Fe4Co3Pd (P4/mmm) / DFT (PBEsol) / calculated band gap: 0.00 eV
monoclinic Ga3AsP2O12 (C2), (001) biaxial strain, ε = +1.6% / HSE06@PBE / calculated band gap: 5.79 eV
rhombohedral ScInSe2Te (R3m) / PBE+D3(BJ) / calculated band gap: 0.23 eV
monteponite (cadmium(II) oxide) / r2SCANh / calculated band gap: 0.79 eV [measured: optical gap = 2.5 eV]
stishovite (silicon dioxide) / r2SCAN meta-GGA / calculated band gap: 5.71 eV [measured: optical gap = 8.75 eV (single crystal, 290 K, optical absorption threshold)]
hexagonal Zr3Si3P8 (P-6) / DFT (PBE) / calculated band gap: 0.00 eV
monoclinic SnGeTe2 (Cm), (100) biaxial strain, ε = -0.5% / DFT-LDA (remark: doubtful) / calculated band gap: 0.23 eV
trigonal gallium aluminum nitride GaAlN2 (P3m1), (0001) biaxial strain, ε = +0.5% / r2SCAN meta-GGA / calculated band gap: 3.36 eV
W3MoO12 (P4/mmm), -3% uniaxial strain along [001] / DFT (PBEsol) / calculated band gap: 0.16 eV
hexagonal yttria (P-3m1), in the Gd2O3 lattice / PBE0 / calculated band gap: 6.40 eV [measured: unstrained Y2O3 (Ia-3): band gap = 5.6 eV (approximate)]
trigonal NbMoCN (P3m1), +2.4% biaxial (0001) strain at constant perpendicular cell length / AM05 / calculated band gap: 0.00 eV
trigonal iridium diselenide (IrSe2) (P-3m1), +2.4% biaxial (0001) strain at constant perpendicular cell length / PBE+D3(BJ) / calculated band gap: 0.00 eV [measured: unstrained IrSe2 (Pnma): optical gap = 1.0 eV (298 K, approximate)]
cubic potassium tetrahydroborate (F-43m), uniaxial strain ε = +2% along [110] / WC / calculated band gap: 5.99 eV
monoclinic magnesium zinc oxide Mg3Zn4O7 (Cm), Cm site ordering, fraction of unlike pairs = 48% / PBE0@PBE / calculated band gap: 4.13 eV
Ga3AlAs4 (P3m1) / DFT-LDA (remark: doubtful: the result may owe much to the strain of another method's geometry) / calculated band gap: 0.44 eV [measured: Ga0.75Al0.25As (alloy, F-43m): band gap = 1.81 eV (film, 300 K, direct, reflectivity)]
monoclinic gallium aluminum arsenide Ga4AlAs5 (Cm) / PBE0@PBE / calculated band gap: 1.68 eV [measured: Al0.2Ga0.8As (alloy, F-43m): band gap = 1.76 eV (film, low temperature, -400 mV bias, photocurrent onset)]
PTeBiSe2, sheet / HSE06 hybrid DFT / calculated band gap: 0.48 eV
Ge2PBr, sheet, +2.4% uniaxial strain along a shortest lattice vector / SCAN / calculated band gap: 1.08 eV
rock-salt GaP (Fm-3m) / HSEsol / calculated band gap: 0.00 eV [measured: GaP (phase not stated): band gap = 2.26 eV (indirect, p-type)]
c-sodium thioantimonate, uniaxial strain ε = +2% along [111] / GW (G0W0 from PBE) / calculated band gap: 3.35 eV
monoclinic lanthanum palladium copper oxide La4PdCuO8 (C2/m) / DFT (PBE) / calculated band gap: 0.00 eV
cubic aluminum gallium phosphide Al3GaP4 (P-43m) / DFT (PBEsol) / calculated band gap: 1.49 eV
rhombohedral lead hafnium titanium oxide Pb2HfTiO6 (R3m), (11-20) biaxial strain, ε = +1.5% / DFT (PBE) / calculated band gap: 2.49 eV
orthorhombic tin hafnium titanium oxide Sn3HfTi2O9 (Cmmm), under 2 GPa / DFT (PBEsol) / calculated band gap: 1.43 eV
AuAl (R-3m) / SCAN / calculated band gap: 0.00 eV [measured: AuAl (phase not stated): band gap = 0 eV (metallic, no gap)]
SnGeS2Se2, nanosheet, uniaxial Δa/a_0 = -2%, with a the shortest lattice vector / HSE06@PBE / calculated band gap: 0.86 eV
orthorhombic Fe-Co-Pd-Ni compound Fe4CoPdNi2 (Amm2), (001) biaxial strain, ε = +1.5% / DFT (PBEsol) / calculated band gap: 0.00 eV
cuprite-type silver(I) oxide / HSE06 hybrid DFT / calculated band gap: 1.23 eV [measured: band gap = 1.2 eV]
AgTe (Pnma), -3.6% biaxial strain in the (001) plane, other dimensions held / DFT (PBE) / calculated band gap: 0.34 eV [measured: unstrained AgTe (orthorhombic, Pnma): band gap = 0.73 eV]
Sb2Ge3O9, nanosheet / DFT-LDA / calculated band gap: 4.09 eV
trigonal HfNb5C3Ge3 (P3m1) / DFT (PBE) / calculated band gap: 0.00 eV
monoclinic iron phosphorus trisulfide (FePS3) (C2/m), (001) biaxial strain, ε = +1.2% / r2SCAN meta-GGA (remark: not the ground state) / calculated band gap: 0.87 eV